Calculated properties

With r2SCAN+rVV10, we obtain for EuInCl3 (Cmcm, no. 63) an elongation ratio of the Wulff shape of 1.3, a Wulff shape flatness of 1.54, a largest {hkl} Wulff area fraction of 25 %, a Wulff-averaged surface energy of 0.28 J/m^2, a 5 nm particle formation energy of -1.975 eV atom⁻¹ and a sphericity of the Wulff shape of 0.89.
With r2SCAN+rVV10, we obtain for Na3O(N3) (P4/mbm, no. 127) a total magnetic moment per atom of 0.00 μ_B/atom.
Calculations on chalcopyrite copper aluminium disulphide with HSE06+D3 yield a cell volume per atom of 17.9 Å3/atom. In experiments on it, the volume is 18.38 Å³/atom (diffraction).
Calculations on Th2O2S (P-3m1, no. 164) with DFT-r2SCAN yield a compression modulus of 149 GPa.